orthorhombic Ag2 Fe1 Pb1 S4 (Fmm2, #42) by GGA-PBEsol → V/N 22 Å3/atom
orthorhombic B1 Ga2 P3 (Imm2, #44) by PET-MAD-S 1.6 (machine-learned potential) → V/N 17 Å3/atom
tetragonal Ge1 Nb1 P1 (P4/nmm, #129) by HISS → V/N 16 Å3/atom
Mg2Si (P4/nmm) by vdW-DF3-opt1 → V/N 20 Å3/atom [experiment: Mg2Si (Fm-3m): volume = 21.34 Å³/atom (diffraction)]
monoclinic Pb5 Se6 Zn1 (C2/m, #12) by r²SCAN → V/N 28 Å3/atom
tetragonal Ag2 Ge1 Mg1 Se4 (I-4, #82) by LDA → V/N 24 Å3/atom
hexagonal Ba1 Mg3 S4 (P6<sub>3</sub>/mmc, #194) by optB88-vdW → V/N 21 Å3/atom
monoclinic Br3 Hg1 Li1 (C2/m, #12), (001)-plane biaxial strain: +1% by rVV10 → V/N 30 Å3/atom
H2HgF4 (C2/m), at 3 GPa by r2SCAN+D3(BJ) → V/N 10 Å3/atom
trigonal La4 O9 Sc2 (P-3m1, #164) by HSE → V/N 15 Å3/atom
orthorhombic Cd1 Cs1 Mg1 P2 Rb1 (Pmm2, #25) by r2SCAN+D4+SOC → V/N 28 Å3/atom
cubic Mg6 O8 Ti1 (Fm-3m, #225), uniaxial strain ε = -0.75% along [001] by LDA → V/N 10 Å3/atom
Sc3Pb2 (R-3m) by HSE → V/N 27 Å3/atom
trigonal Bi2 Ca3 (P-3m1, #164) by SevenNet-0 (machine-learned potential) → V/N 35 Å3/atom
cubic Ba4 O12 Pb1 Zr3 (Im-3m, #229), uniaxial strain ε = +0.8% along [111] by GGA-PBEsol → V/N 15 Å3/atom
orthorhombic Ba2 Cu2 In1 (Immm, #71) by HSE12s (remark: doubtful: this method may have relaxed the cell to another structure than the given one) → V/N 31 Å3/atom
orthorhombic Nb1 Pt2 (Immm, #71), uniaxial strain ε = +3% along [010] by optB88-vdW → V/N 16 Å3/atom [experiment: unstrained Nb1 Pt2 (Immm): volume = 15.60 Å³/atom (diffraction)]
rhombohedral Ba1 Br1 N1 Sr1 (R3m, #160) by HSE → V/N 27 Å3/atom
orthorhombic Al2 Co1 Y1 (Cmcm, #63), uniaxial strain ε = +1% along [100] by HSE → V/N 18 Å3/atom
tetragonal C1 Ga2 Mn2 Y1 (P4/mmm, #123) by HSE → V/N 15 Å3/atom
GaBr2 (C2/m) by r2SCAN+D3(BJ) → V/N 32 Å3/atom
rhombohedral C1 Cd1 N2 (R-3m, #166) by vdW-DF2 → V/N 14 Å3/atom [experiment: volume = 13.10 Å³/atom (diffraction)]
trigonal S1 Zn1 (P3m1, #156) by r2SCAN+SOC → V/N 20 Å3/atom [experiment: S1 Zn1 (16-layer polytype, P63mc): volume = 19.78 Å³/atom (diffraction)]
rhombohedral Ga1 Rh1 Sr2 (R3m, #160) by vdW-DF-cx → V/N 31 Å3/atom
monoclinic O8 Pb1 Si2 Sn1 (C2/m, #12) by PET-OMAD-S (machine-learned potential) → V/N 10 Å3/atom
Y2Au3Zn (R-3m) by MACE-MPA-0 (machine-learned potential) → V/N 21 Å3/atom
monoclinic Ba1 P2 Ti1 (C2/m, #12) by GGA-PBEsol → V/N 22 Å3/atom
cubic Al1 Au1 Ti1 (F-43m, #216) by GGA-PBEsol → V/N 18 Å3/atom
tetragonal Cu1 Ge1 Si1 Ti1 (P4/nmm, #129) by LDA → V/N 14 Å3/atom
monoclinic Br4 K2 Na1 Rb1 (P2/m, #10) by LDA → V/N 32 Å3/atom
tetragonal C2 Co4 Cu1 Fe1 Sc2 (I4/mmm, #139), pressurized to 4 GPa by AM05 → V/N 11 Å3/atom
FeSi-type RuGe, uniaxial strain ε = -3% along [001] by r²SCAN → V/N 14 Å3/atom